| Crystal | Symmetry | Case | Functional | Result | experimental value |
|---|---|---|---|---|---|
| ordered Ta0.5Nb0.5P | Imm2, No. 44 | +2.25% uniaxial strain along [010] | GGA-PBE | lattice constant a 3.306 angstrom; cell length b 3.424 angstrom; c lattice constant 11.36 angstrom; D_calc 8.674 g/cm^3; mean nearest-neighbor separation 2.542 angstrom; shortest P–X distance (X in the first shell) 2.531 angstrom | - |
| Fe3GaBi | R-3m, No. 166 | -1.6% biaxial strain in the (0001) plane | GGA-PBE | lattice constant a 5.278 angstrom; c lattice constant 18.79 angstrom; D_calc 9.806 g/cm^3; mean nearest-neighbor separation 2.569 angstrom; shortest Bi–X distance (X in the first shell) 2.681 angstrom; distance from Bi to its farthest first-shell neighbor 3.475 angstrom | - |
| SrNi2Sn2 | P4/nmm | - | GGA-PBE | lattice constant a 4.503 angstrom; c lattice constant 10.44 angstrom | - |
| ordered Sn0.75Ge0.25Te | R3m, No. 160 | -1.2% uniaxial strain along [11-20] | GGA-PBEsol | lattice constant a 8.773 angstrom; c lattice constant 10.95 angstrom; D_calc 6.457 g/cm^3; mean nearest-neighbor separation 2.953 angstrom; shortest Ge–X distance (X in the first shell) 2.854 angstrom; distance from Ge to its farthest first-shell neighbor 2.863 angstrom | - |
| scheelite-type AgTcO4 | I41/a, No. 88 | at 3 GPa | r²SCAN | lattice constant a 5.199 angstrom; c lattice constant 11.42 angstrom; D_calc 5.808 g/cm^3; mean nearest-neighbor separation 1.846 angstrom; ⟨d⟩ from the Ag site to its 8 NNs 2.478 angstrom | AgTcO4 (I41/a) at ambient pressure: a = 5.303, c = 11.81 Å (100 K, diffraction) |
| Ba2SrTi3O9 | Cmmm, No. 65 | - | GGA-PBEsol | lattice constant a 5.585 angstrom; cell length b 16.74 angstrom; c lattice constant 3.946 angstrom; D_calc 5.850 g/cm^3; mean nearest-neighbor separation 2.131 angstrom | - |
| Cd3Ga2O6 | R3m, No. 160 | +3% uniaxial strain along [11-20] | GGA-PBEsol | lattice constant a 3.302 angstrom; c lattice constant 45.28 angstrom; D_calc 6.511 g/cm^3; mean nearest-neighbor separation 2.041 angstrom; shortest O–X distance (X in the first shell) 1.917 angstrom; distance from O to its farthest first-shell neighbor 2.206 angstrom | - |
| ScInGa2O6 | R3, No. 146 | +2.25% biaxial strain in the (0001) plane | GGA-PBEsol | lattice constant a 5.338 angstrom; c lattice constant 13.52 angstrom; D_calc 5.903 g/cm^3; mean nearest-neighbor separation 1.992 angstrom; shortest O–X distance (X in the first shell) 1.957 angstrom; distance from O to its farthest first-shell neighbor 2.266 angstrom | - |
| Pd2Si | P-62m | - | GGA-PBEsol | lattice constant a 6.480 angstrom; c lattice constant 3.432 angstrom; D_calc 9.616 g/cm^3; mean nearest-neighbor separation 2.459 angstrom; shortest Si–X distance (X in the first shell) 2.411 angstrom; distance from Si to its farthest first-shell neighbor 2.631 angstrom | a = 6.49, c = 3.43 Å (C22), density 9.589 g/cm³ (Fe2P type, X-ray density) |
| Pb2ZrTiO6 | Amm2 | +1.5% biaxial strain in the (001) plane | GGA-PBEsol | lattice constant a 4.081 angstrom; cell length b 8.128 angstrom; c lattice constant 8.209 angstrom; D_calc 7.921 g/cm^3; mean nearest-neighbor separation 2.048 angstrom; shortest Pb–X distance (X in the first shell) 2.437 angstrom | - |
| Nb2MnSi6 | C222, No. 21 | +3% biaxial strain in the (001) plane | GGA-PBE | lattice constant a 4.771 angstrom; cell length b 8.465 angstrom; c lattice constant 6.446 angstrom; D_calc 5.221 g/cm^3; mean nearest-neighbor separation 2.521 angstrom; shortest Nb–X distance (X in the first shell) 2.564 angstrom | - |
| cubic SnTe | - | - | GGA-PBEsol | lattice constant a 6.276 angstrom; D_calc 6.620 g/cm^3; mean nearest-neighbor separation 3.138 angstrom | a = 6.313 Å (fcc, 298 K), density 6.15 g/cm³ (solid at the melting point) |